Computed values

[DFT (PBEsol)] EuSi3 [P4/mmm]: volume per atom = 17.2 Å3/atom
[MACE-MPA-0+D3(BJ) (machine-learned potential)] PbZnSSe [P3m1], -1.5% uniaxial strain along [1-100]: volume per atom = 25.1 Å3/atom
[GFN1-xTB (tight binding)] Mo2 S3 Se1 [P3m1], uniaxially strained by +1.2% along [1-100] (remark: doubtful: it relaxed to a cell whose proportions differ from the given one's by over 8%): volume per atom = 18.6 Å3/atom
[DFT-LDA] S2 Ti1 [P-3m1], biaxial ε_∥ = +2%, (0001) plane: volume per atom = 17.8 Å3/atom; vs observed: unstrained S2 Ti1 (P-3m1): volume = 18.96 Å³/atom (diffraction)
[MS2] beta-Ti: volume per atom = 17.0 Å3/atom; vs observed: volume = 17.68 Å³/atom (298 K, diffraction)
[DFT-LDA] O9 Pb3 Ti2 Zr1 [P4mm], uniaxially strained by -0.5% along [001]: volume per atom = 12.7 Å3/atom
[r2SCAN+D3(BJ)] Ta2WMoS8 [Cm], +2.4% biaxial strain in the (001) plane: volume per atom = 19.3 Å3/atom
[DFT-LDA] Br2 Mn1 O2 Ti1 [Pmm2], uniaxially strained by +1% along [100]: volume per atom = 17.6 Å3/atom